Calculated properties

We ran PET-OMat-S (machine-learned potential) on TiNbO4 [P-4m2] and found that its volume is 10.6 Å³/atom.

We ran PBE on rock-salt HfC [Fm-3m] (-2.4% biaxial strain in the (001) plane) and found that its volume is 12.1 Å³/atom.

We ran PBE on Co3NiSi8 [Pm-3m] (+2.4% [001] uniaxial strain) and found that its volume is 13.1 Å³/atom.

When TaSiC2 [P63mc] (P3m1 ordering, 50% unlike pairs) is calculated with PET-OMAD-S (machine-learned potential), the volume is 12.2 Å³/atom.

We ran PBE on HgGaO2 [Cmmm] and found that its volume is 18.2 Å³/atom.

We ran r2SCAN on CaZnBiF [P-6m2] (6 GPa) and found that its volume is 27.2 Å³/atom.

When Cs2ReCl6 [Fm-3m] is calculated with RPBE, the volume is 36.0 Å³/atom. Measurements on it find a volume of 29.96 Å³/atom (diffraction).

We ran PBE on CaTa2O6 [P42/mnm] (+0.8% biaxial strain in the (100) plane) and found that its volume is 13.0 Å³/atom. Experiment gives unstrained CaTa2O6 (Pnma) a volume of 12.41 Å³/atom (diffraction).

We ran PET-OMat-S (machine-learned potential) on NiAl2 [C2/m] and found that its volume is 13.5 Å³/atom.

We ran r2SCAN+D3(BJ) on Ga2AlN3 [P3m1] and found that its volume is 11.2 Å³/atom.

We ran LDA on ordered Zr0.5Ti0.5Sn [Pmn21] (-0.75% isotropic strain within the (010) plane) and found that its volume is 20.3 Å³/atom.

We ran PBE on GeHfO4 [Cmmm] and found that its volume is 11.4 Å³/atom. As measured, GeHfO4 (I41/a) has a volume of 10.34 Å³/atom (diffraction).

When Ba2CuO2Br [R-3m] is calculated with PBE+U, the volume is 26.3 Å³/atom. When Ba2CuO2Br (R-3m) is measured, the volume is 25.94 Å³/atom (diffraction).

When Cs2Co3O4 [C2/c] is calculated with PBE+U, the volume is 17.3 Å³/atom.

When NiPd3Ge4 [Pm] (+2.4% isotropic strain within the (001) plane) is calculated with MACE-MPA-0 (machine-learned potential), the volume is 16.1 Å³/atom.

We ran PET-MAD-S 1.6 (machine-learned potential) on ZrSi [Cmcm] and found that its volume is 20.4 Å³/atom. When it is measured, the volume is 17.49 Å³/atom (diffraction).

We ran PBE on Li2SrTa2S7 [I4/mmm] (8 GPa) and found that its volume is 18.1 Å³/atom.

When As2Te3 [C2/m] is calculated with PBE+D3(BJ), the volume is 27.5 Å³/atom. In experiments on As2Te3 (C2/m), the volume is 28.45 Å³/atom (diffraction).

We ran PBEsol on ordered CsSn0.5Ge0.5Cl3 [P4/mmm] (8 GPa) and found that its volume is 25.6 Å³/atom.

When 2H-AlN (+1.2% [11-20] uniaxial strain) is calculated with PBE, the volume is 10.7 Å³/atom. In experiments on unstrained AlN (P63mc), the volume is 10.43 Å³/atom (diffraction).

When ZrSi5N8 [I-4] (+0.8% [100] uniaxial strain) is calculated with PET-OMAD-S (machine-learned potential), the volume is 10.5 Å³/atom.

We ran PET-OMAD-S (machine-learned potential) on CuPt-type In0.5Al0.5P and found that its volume is 22.8 Å³/atom.

We ran MACE-MPA-0 (machine-learned potential) on VNbN2 [P-6m2] and found that its volume is 9.9 Å³/atom.

When Ga2AlN2Sb [P3m1] is calculated with PBEsol, the volume is 15.7 Å³/atom.

When Hf3InN4 [Pm-3m] is calculated with MACE-MPA-0 (machine-learned potential), the volume is 11.9 Å³/atom.

When CoIr3Sn4 [R3] is calculated with PBEsol, the volume is 16.7 Å³/atom.

When RuCo3GeSi3 [R3] (+1.6% [11-20] uniaxial strain) is calculated with PET-OMat-S (machine-learned potential), the volume is 12.0 Å³/atom.

When 1T-HfSe2 is calculated with PBE+D3(BJ), the volume is 24.2 Å³/atom.

We ran r2SCAN+SOC on cubic perovskite AlBiO3 [Pm-3m] (at 2.5 GPa) and found that its volume is 10.5 Å³/atom.

When ordered Sc0.25Ga0.75N [Pm-3m] (+0.5% isotropic strain within the (110) plane) is calculated with GFN1-xTB (tight binding), the volume is 9.8 Å³/atom.

When ordered Mg0.5Zn0.5Se [P3m1] (+1.6% isotropic strain within the (0001) plane) is calculated with PET-MAD-S 1.6 (machine-learned potential), the volume is 25.1 Å³/atom.

We ran CHGNet 0.3.0 (machine-learned potential) on Nb2InC MAX phase [P63/mmc] and found that its volume is 16.2 Å³/atom.